Simulation summary

2H-tungsten disulfide by rVV10 -> calculated band-gap energy 0.94 eV; vs lab value: band gap = 1.49 eV (scanning tunnelling spectroscopy)
orthorhombic ordered Hf$_{0.75}$Zr$_{0.25}$O$_2$ in #38 by LAK -> calculated band-gap energy 5.05 eV
cubic dititanium carbide by GFN1-xTB (tight binding) -> volume 12.7 Å³/atom
rhombohedral GaLu$_3$O$_6$ in #146 by DFT-PBEsol (remark: doubtful) -> heat of formation -3.29 eV atom⁻¹
monoclinic CoRu$_3$Si$_4$ in #6, at a pressure of 4 GPa by DFT-PBE -> longest center-to-vertex distance in the Si coordination polyhedron 2.932 Å, dilatation ΔV/V -1.835 %
trigonal GaAl$_2$N$_3$ in #156 by DFT (LDA) -> calculated band-gap energy 2.79 eV; vs lab value: GaAl2N3 (alloy, P63mc): band gap = 4.87 eV (film, optical transmittance and reflectance)
CsCl-type LiAg, +2% axial strain in the [110] direction by DFT-PBE -> volume 16.3 Å³/atom; vs lab value: unstrained LiAg (Pm-3m): volume = 15.90 Å³/atom (diffraction)
Ruddlesden-Popper strontium orthostannate in #139, under biaxial strain of +1% in the (100) plane by B3LYP -> calculated band-gap energy 4.76 eV; vs lab value: unstrained Sr2SnO4 (Cmce): optical gap = 4.6 eV (roughly, at an unstated temperature, by optical absorption)